First-principles data

Fe6PtCo [P4/mmm], (110)-plane biaxial strain: -1.5%
functional: MACE-MPA-0 (machine-learned potential)
cell volume per atom: 12.3 Å3/atom

α-NaS [P-62m]
functional: PBE
cell volume per atom: 22.9 Å3/atom
measured: NaS (R-3m): volume 26.23 Å³/atom (diffraction)

cuprite-type Ag2O, at p = 2 GPa
functional: r²SCAN
cell volume per atom: 17.5 Å3/atom
measured: Ag2O (Pn-3m) at ambient pressure: volume 17.50 Å³/atom (diffraction)

SiZrN2 [P4/mmm]
functional: rev-vdW-DF2
cell volume per atom: 11.4 Å3/atom

CrZrCN [R3m], (0001)-plane biaxial strain: -1.5%
functional: PBEsol
remark: not the ground state
cell volume per atom: 10.2 Å3/atom

Ir2Ni2SiGe3 [Pm], at p = 8 GPa
functional: PET-OMat-S (machine-learned potential)
cell volume per atom: 13.8 Å3/atom

alpha-quartz SiO2, (0001)-plane biaxial strain: +1.2%
functional: PET-OMat-S (machine-learned potential)
cell volume per atom: 13.6 Å3/atom
measured: unstrained SiO2 (P3121): volume 12.58 Å³/atom (diffraction)

Nb3Co3SnGeSi2 [Pm], +2% axial strain in the [100] direction
functional: r²SCAN
cell volume per atom: 15.6 Å3/atom

Ir2CoNi5Si8 [Pm], (001)-plane biaxial strain: +1.5%
functional: PET-OMat-S (machine-learned potential)
cell volume per atom: 13.0 Å3/atom

CdZnSSe [Pmm2], -1% biaxial strain in the (010) plane
functional: PBEsol
cell volume per atom: 23.1 Å3/atom

SnSi4C2Ge3 [Cm], +1% axial strain in the [001] direction
functional: PET-OMat-S (machine-learned potential)
cell volume per atom: 17.4 Å3/atom

Ti2V2Si3Ge [Pm], -1.2% axial strain in the [100] direction
functional: PBE
cell volume per atom: 14.3 Å3/atom